formula  symmetry  system  method  remark  result  measured
rock-salt KCl  Fm-3m  -  GLLB-SC  -  computed Eg^dir 9.966 eV  band gap = 8.5 eV (NaCl type)
Sb₄Se₃Te₃  Cm  nanosheet, thickness of 2 layers  LDA  -  computed Eg^dir 0.413 eV  -
diamond-cubic Ge  Fd-3m  (110) surface, 10.2 Å film, hydrogen-capped  PBE  -  VBM depth below vacuum 4.42 eV  -
InAl₂P₂As  P3m1  -  LAK  -  computed largest energy gap near the Fermi level 1.400 eV; computed highest occupied to lowest unoccupied eigenvalue gap 1.400 eV  -
MgZn₅O₆  P3m1  -  AM05  -  electron effective mass 0.19 m₀  -
Ba2SrSnHf4O12  I4/mmm  -  PW91  doubtful: it includes the strain energy of another functional's geometry  formation energy referenced to the P4/mmm phases of BaSrHf₂O₆ and BaSnHf₂O₆ -0.770 meV/atom  -
NaAlTe2  Amm2  neutral Al-on-Te antisite (4-fold site), 36-atom cell, from the pure elements  PBE+D3(BJ)  -  energy of formation 2.52 eV  -
Bi2Te3  R-3m  sheet, 3 layers  PBEsol0  -  computed band-gap energy 1.27 eV  Bi2Te3 (rhombohedral tetradymite, R-3m): band gap = 0.14 eV (film, 10 layers, 300 K, ARPES)
Ta5NbN6  Pm  neutral N vacancy (site 6 of 6), 24-atom cell  rev-vdW-DF2  -  DOS within ~0.4 eV of EF 0.227 states/eV per atom  -
ilmenite-type MnNiO₃ (0001)  -  4.6 Å thick film  PBEsol  not the ground state; doubtful: it includes the strain energy of another functional's geometry  γ_surf 1.01 J/m^2  -
TaWSi₄ (100)  C2/m  8.0 Å thick film  PBEsol  -  DOS within ~0.2 eV of EF 0.546 states/eV per atom  -
Mg₄Sn₃SiN₈  P3m1  -  PBEsol  doubtful  formation energy -0.47 eV per atom  -
GaAl₂N₃  Cmc2₁  neutral Al vacancy (site 1 of 2), 48-atom simulation cell  HSE06@PBE  -  computed largest energy gap near the Fermi level 2.484 eV; computed highest occupied to lowest unoccupied eigenvalue gap 0.949 eV; cell spin magnetic moment 3 μB; largest on-site spin moment 0.227 μB  GaAl2N3 (alloy, P63mc): band gap = 4.87 eV (film, optical transmittance and reflectance)
TiCrN₂ (110)  P4/mmm  8.3 Å thick film  r²SCAN  doubtful: it includes the strain energy of another functional's geometry  γ_surf 1.36 J/m^2  -
TaN  P-62m  (10-10) surface, 7.4 Å film  r2SCAN+SOC  -  γ_surf 2.95 J/m^2  -
BiSbSe₃  -  As incorporated on the Bi sublattice in a sheet, sublattice concentration 1/7  HSE06@PBE  -  computed largest energy gap near the Fermi level 1.174 eV; computed highest occupied to lowest unoccupied eigenvalue gap 1.174 eV  -
A-type Sc₂O₃ (0001)  -  11.1 Å thick film  PW91  -  VBM depth below vacuum 7.04 eV  -
MnS  R3̄m  neutral O interstitial, 28-atom simulation cell  PBE  doubtful: the moment doesn't fit the electron count, so bands are partly filled on this k-mesh  computed largest energy gap near the Fermi level 0.480 eV; computed highest occupied to lowest unoccupied eigenvalue gap 0.000 eV  -
YScAl₂N₄  Cmmm  -  SevenNet-l3i5 (machine-learned potential)  -  formation energy -1.22 eV per atom  -
MgAgN (010)  Pnma  3.6 Å thick film  PBEsol  -  average nearest-neighbor distance ⟨dNN⟩ 2.111 angstrom; slab thickness d between the centres of the outermost atoms 2.691 angstrom; min. internuclear distance 2.041 angstrom  -
ZrTiO4  Pmn21  -  MACE-MPA-0 (machine-learned potential)  -  formation energy -3.30 eV per atom  ZrTiO4 (Pbcn): formation enthalpy = -2024.1 kJ/mol (298 K)
Cu₂WP₂Cl₂  Fmm2  -  SevenNet-0+D3(BJ) (machine-learned potential)  without LO-TO splitting  highest phonon wavenumber at q = 0 (without LO–TO splitting) 528 1/cm  -
BeZn₂S₃ (112̄0)  P3m1  3.7 Å thick film  HSE06@PBE  -  VBM depth below vacuum 7.21 eV  -
Mo₂SeTe₃  P3m1  Fe incorporated on the Mo sublattice (next to 6 Te), 1-in-8 doping, with -2.25% equibiaxial strain parallel to (0001)  optB88-vdW  -  computed highest occupied to lowest unoccupied eigenvalue gap 0.000 eV  -